Calculated properties

| compound | space group | case | lab value | functional | magnetic moment per atom [μ_B/atom] |
|---|---|---|---|---|---|
| Zn2CrMn2O8 | Pmn2_1 | - | - | DFT-r2SCAN | 0.61 |
| MnCoNi2 | C2/m | - | - | DFT-PBE | 1.48 |
| CuBrCl | - | sheet | - | DFT-HSE06 | 0.33 |
| V3CrO8 | Cmmm | +1.5% biaxial strain in the (001) plane | - | DFT-HSE06 | 0.42 |
| IrMnCoSi | F-43m | - | - | LDA (VWN) | 1.25 |
| MgCuVO4 | Cmcm | - | - | PBE+U | 0.00 |
| Fe5Co3PtNi | Amm2 | +2% biaxial strain in the (001) plane | - | LDA (VWN) | 1.74 |
| rock-salt neodymium monosulfide | - | +2.4% uniaxial strain along [001] | - | SCAN | 1.77 |
| MnFePtNi | Pmm2 | -1% biaxial strain in the (001) plane | - | DFT (LDA) | 0.00 |
| TiReS2Se2 | P3m1 | - | - | rVV10 | 0.05 |
| GdTiGe | I4/mmm | -3% biaxial strain in the (001) plane, other dimensions held | unstrained GdTiGe (I4/mmm): saturation moment per atom 2.333 μB (polycrystal, 10 K, saturation magnetisation) | DFT-PBEsol | 2.76 |
| Ni3Fe | Pmmn | - | Ni3Fe (Cu3Au type, Pm-3m): saturation moment per atom 1.2 μB (0 K, ordered state) | BLYP | 1.13 |
| chromium sesquisulfide (Cr2S3) | R-3 | +2.4% uniaxial strain along [0001] | - | DFT-HSE06 | 0.00 |
| CrNbN2 | P4/mmm | - | - | DFT-PBEsol | 0.57 |
| Heusler MnNi2Ge | - | at 2.5 GPa | - | DFT-PBEsol | 0.93 |
| manganese phosphorus trisulfide (MnPS3) | C2/m | - | - | r2SCAN+rVV10 | 0.00 |